First-principles data

Ti$_3$Ru$_8$Al (R3m) by r²SCAN → density of states within about 0.4 eV of the Fermi level 1.064 states/eV per atom
VF2 (P42/mnm), -1% biaxial strain in the (001) plane by PBE → net moment 1.00 μB per atom
La$_2$O$_2$Se (lanthanum oxyselenide) (P$\bar{3}$m1) by PBEsol → density 6.415 g/cm³, mean distance to the nearest neighbour 2.531 Å, lattice constant a 4.047 Å, lattice constant c 7.094 Å, mean distance from the La site to its 4 nearest neighbours 2.411 Å [experiment: a = 4.07, c = 7.124 Å (diffraction)]
ordered AlTe$_{0.25}$Se$_{0.5}$S$_{0.25}$ (P3m1), [1$\bar{1}$00] axis strained uniaxially by -0.8% by HSE06@PBE → theoretical band gap 1.03 eV